BaZrO3 [I4/mcm], +3% biaxial strain in the (001) plane by rigid-ion Morse (force field) → volume 15.5 Å³ per atom [experimental value: unstrained BaZrO3 (Pm-3m): volume = 14.73 Å³/atom (diffraction)]
tetragonal BeZnS2 [P-4m2], +3% uniaxial strain along [001] by mBEEF → volume 17.2 Å³ per atom
orthorhombic Cu2ZnSiS2Se2 [Fmm2], at 4 GPa by HSE06 hybrid DFT → volume 18.9 Å³ per atom
YFe2Ga2C [P4/mmm], -1.5% biaxial strain in the (001) plane by DFT-LDA → volume 12.7 Å³ per atom
orthorhombic Ga2BP3 [Imm2] by optB88-vdW → volume 17.4 Å³ per atom
C [Fd-3m], -1.2% uniaxial strain along [111] by MS0 → volume 5.6 Å³ per atom [experimental value: unstrained C (Fd-3m): volume = 5.67 Å³/atom (313 K, diffraction)]
rhombohedral MgPb4SSe4 [R3m] by PET-OMAD-S (machine-learned potential) → volume 33.9 Å³ per atom
rhombohedral RbNCO [R3m] by vdW-DF2 → volume 23.2 Å³ per atom
trigonal BaRhSiO6 [P312] by r2SCAN meta-GGA → volume 13.7 Å³ per atom
monoclinic ordered In0.5Ga0.5As0.5P0.5 [Cc] by r²SCAN+D3(BJ) → volume 23.8 Å³ per atom
Zr3PtCu2Al3 [P-62m] by r2SCAN meta-GGA → volume 16.9 Å³ per atom
tetragonal zirconium(IV) selenide [I-42d] by r2SCAN meta-GGA → volume 34.1 Å³ per atom
IrNiCu [I4mm], at 2.5 GPa by PET-OMat-S (machine-learned potential) → volume 12.4 Å³ per atom
ZrSe [P63/mmc] by OFR2 → volume 19.6 Å³ per atom
rhombohedral BaPtZn2 [R-3m] by TM → volume 23.2 Å³ per atom
VIr [I41/amd] by r2SCAN meta-GGA → volume 13.7 Å³ per atom [experimental value: VIr (P4/mmm): volume = 14.00 Å³/atom (diffraction)]